Simulation summary

Task: estimate the RPBE result for Pb-alloyed Co(0001), with a top-layer Pb fraction of 0.25 (remark: the added element's arrangement is assumed).
Answer: electron work function 3.81 eV

Task: estimate the r²SCAN+rVV10 result for Zr-alloyed W(110), with a top-layer Zr fraction of 0.25 (remark: the added element's arrangement is assumed).
Answer: electron work function 4.57 eV

Task: estimate the LDA on rescaled PBEsol geometries result for the (5 4 -1) surface of NiAl in Pm-3m (unreconstructed, vicinal to (110)) (remark: not checked against measurements).
Answer: electron work function 4.86 eV

Experimentally, CoSi2 (Fm-3m) has a work function of 4.4 eV.
Q: What does r²SCAN+rVV10//rev-vdW-DF2 give for the cubic CoSi$_2$ (100) surface in Fm-3m (outer planes as cut: Co/Si2/Co/Si2 at depths of 0.0/1.3/2.7/4.0 Å) (remark: not checked against measurements)?
A: The electron work function is 3.93 eV.

Q: What does rev-vdW-DF2 give for the orthorhombic HfSi (201) surface in Pnma (outer planes as cut: Si/Si/HfSi/Hf at depths of 0.0/0.3/0.9/1.5 Å, axes: 6.9 × 3.8 × 5.2 Å) (remark: not checked against measurements)?
A: The electron work function is 4.74 eV.

In the lab, the (100) surface of Cu (Fm-3m) shows a work function of 4.65 eV (fcc, (100) face, UPS).
Q: What does RPBE on rescaled PBEsol geometries give for the cubic Cu (100) surface in Fm-3m (unreconstructed) (remark: not checked against measurements)?
A: The electron work function is 4.31 eV.

In the lab, WSi2 (I4/mmm) shows a work function of 4.7 eV (300 K).
Task: estimate the rev-vdW-DF2 result for the (112) surface of WSi2 in I4/mmm (outer planes as cut: Si/W/Si/Si at depths of 0.0/0.7/1.3/2.0 Å, axes: 3.2 × 3.2 × 7.9 Å) (remark: not checked against measurements).
Answer: electron work function 4.90 eV

Q: What does r²SCAN+rVV10//rev-vdW-DF2 give for the tetragonal VAl$_3$ (001) surface in I4/mmm (outer planes as cut: AlV/Al2/AlV/Al2 at depths of 0.0/2.1/4.1/6.2 Å, axes: 3.8 × 3.8 × 8.3 Å) (remark: not checked against measurements)?
A: The electron work function is 4.41 eV.